DFT results

formula  space group  case  lab value  functional  result
alpha-MoTe₂  -  +1% uniaxial strain parallel to [0001]  unstrained MoTe2 (P63/mmc): thermal conductivity 19 W/(m K) (single crystal, in the basal plane, 300 K, beam-offset TDTR), thermal conductivity 2.5 W/(m K) (single crystal, along c, 300 K, TDTR)  rVV10  frequency of the lowest Γ-point optical mode (negative values denote imaginary frequencies) 21.26 cm-1; average lattice thermal conductivity at room temperature 14.40 W/m·K; basal-plane (⊥ c) lattice thermal conductivity at room temperature 20.61 W/m·K; phonon thermal conductivity along the c-axis at room temperature 1.984 W/m·K; orientation-averaged phonon thermal conductivity at room temperature for isotopically pure material 15.25 W/m·K
Fr₂MgTe₂ (francium magnesium telluride)  Ibam, No. 72  -  -  PBEsol  frequency of the lowest Γ-point optical mode (negative values denote imaginary frequencies) 31.66 cm-1; ⟨ε∞⟩ 4.647; orientationally averaged refractive index in the long-wavelength limit 2.156
Ta₂TiSi₂C₅  P3m1, No. 156  biaxially strained by -3% in the (11-20) plane  -  PBEsol  frequency of the lowest Γ-point optical mode (negative values denote imaginary frequencies) 49.49 cm-1
InGa₂Al₃As₄Sb₂  Cm, No. 8  -  -  PET-OMAD-S (machine-learned potential)  frequency of the lowest Γ-point optical mode (negative values denote imaginary frequencies) 39.26 cm-1
InGa2P2Bi  Cm  -  -  PBEsol  frequency of the lowest Γ-point optical mode (negative values denote imaginary frequencies) 43.63 cm-1; average lattice thermal conductivity at room temperature 9.925 W/m·K; orientation-averaged phonon thermal conductivity at room temperature for isotopically pure material 9.995 W/m·K
wurtzite MgSe  P63mc  +0.75% uniaxial strain along [1-100]  -  r²SCAN  frequency of the lowest Γ-point optical mode (negative values denote imaginary frequencies) 60.56 cm-1
CuAlTe₂ (copper aluminum telluride)  I-42d, No. 122  (100) in-plane biaxial strain of +3%, no out-of-plane cell relaxation  -  r²SCAN  frequency of the lowest Γ-point optical mode (negative values denote imaginary frequencies) 63.58 cm-1
SeTe₂  P1, No. 1  biaxially strained by -0.5% in the (001) plane  -  rVV10  frequency of the lowest Γ-point optical mode (negative values denote imaginary frequencies) 46.50 cm-1